First-principles data

Pt2Ni5 (31-1) surface in C2/m
functional: RPBE
RPBE ΔE_ads(*H): -0.41 eV

Mg2GeSiN4 in Pmn2_1, interstitial lithium (Li_{i})
functional: the study of a defect (r2SCAN, against HSE06's band edges, with one trapped carrier's self-interaction removed)
E_form (mid-gap Fermi level, growth conditions favoring the defect): 1.15 eV
interstitial E_f at E_F = E_g/2 (elemental chemical potential): 0.57 eV

NaAsTeO6 in P-31c
functional: DFT-r2SCAN
mass per unit volume: 4.78 g cm⁻³
ΔE vs. competing phases: -60 meV/atom
cohesive energy per atom: 3.97 eV/atom

Al4Ta2Zr in I4/mmm
functional: DFT-r2SCAN
rms group velocity of electrons at the Fermi energy: 3.96 10⁵ m/s
a-axis plasma frequency: 2.15 eV
plasma frequency for light polarized along b: 2.15 eV
plasma frequency for light polarized along c: 2.41 eV

Ca2BiO6P in Cmc2_1
functional: DFT-r2SCAN
magnetic moment: 0.0 μB per atom

CrCuP2S6 in P2_1/c
functional: r2SCAN+rVV10
remark: the magnetic order is undecided
maximum atomic magnetic moment μ_max: 2.76 μB
magnetic polarization J: 0.00 T
lowest energy among non-FM spin configurations, referenced to FM: 0.0 meV per magnetic atom

NaMn(SeO4)2 in C2/m
functional: DFT-r2SCAN
mean atomic volume: 13 A^3/atom

Sn2Pr2O7 in Fd-3m, U: 5, valence: 3
functional: r2SCAN+U, with Pr³⁺ and U = 5 eV
position of the highest occupied 4f level (r2SCAN+U): -1.0 eV
energy position of the first unoccupied 4f state from r²SCAN+U: 4.7 eV

ReLi2Br6 in P-31m
functional: r2SCAN+rVV10
energy barrier for interlayer sliding: 1.11 meV/Å^2
interlayer sliding barrier (at the harder gap if there are two): 1.11 meV/Å^2

Ru3Hf3SiP2 in P-62m
functional: DFT-r2SCAN
mass per unit volume: 11.37 g cm⁻³
ΔE vs. competing phases: -39 meV/atom
cohesive energy per atom: 6.63 eV/atom
electronic DOS g(E_F): 0.45 per eV per atom

Zn2Rh3Sb in P-3m1
functional: DFT-r2SCAN
mass per unit volume: 10.71 g cm⁻³
ΔE vs. competing phases: 32 meV/atom
cohesive energy per atom: 4.11 eV/atom
electronic DOS g(E_F): 0.45 per eV per atom

Ta3Ti3N in Fd-3m
functional: DFT-r2SCAN
shear modulus μ: 52 GPa
elastic modulus (E): 141 GPa

Ga3PtCa in I4mm
functional: DFT-r2SCAN
mean atomic volume: 19 A^3/atom

monazite-type BiPO4 in P2_1/c
functional: DFT-r2SCAN
calculated E_gap: 4.4 eV
measured: band gap 4.49 eV (powder, diffuse reflectance)

half-Heusler MgLiAs
functional: derived from r2SCAN+rVV10, and from the RPA on the lowest face (on RPBE's orbitals, with r2SCAN+rVV10's relaxation)
RPA Griffith toughness: 0.397 MPa √m

Ni2MgSi2 in I4/mmm
functional: DFT-r2SCAN
shear modulus μ: 31 GPa
elastic modulus (E): 85 GPa